DFT results

Ti2VC3 (titanium vanadium carbide) (space group I4/mmm) by GFN1-xTB (tight binding) -> K_0 261 GPa
Cd4ZnHgS4Se2 (space group Cm) by Stillinger-Weber (force field) -> K_0 63 GPa
GeSi3C (space group R-3m) by PET-OMat-S (machine-learned potential) -> K_0 88 GPa
WRh2Co intermetallic (space group Ama2) by PET-OMat-S (machine-learned potential) -> K_0 267 GPa
Nb2VS6 (space group Cm) by rVV10 -> K_0 50 GPa
Cd6S2Se3Te (space group P31m) by MACE-MPA-0 (machine-learned potential) -> K_0 42 GPa
K4InBr5 (space group I4/m) by PET-OMAD-S (machine-learned potential) -> K_0 16 GPa
black P (space group Cmce) by vdW-DF2 -> K_0 28 GPa; vs experimental value: bulk modulus = 30.4 GPa (black, 298 K, isothermal)
La3PAs2 (space group Immm) by SevenNet-l3i5 (machine-learned potential) -> K_0 68 GPa
Al4GaSb3Se3 (space group Pmm2) by PET-OMat-S (machine-learned potential) -> K_0 32 GPa
delta-YH2 (space group Fm-3m) by DFT-PBEsol -> K_0 87 GPa; vs experimental value: bulk modulus = 85.34 GPa (polycrystal, resonant ultrasound spectroscopy)
RbGaSbH (space group P3m1) by DFT-PBEsol -> K_0 27 GPa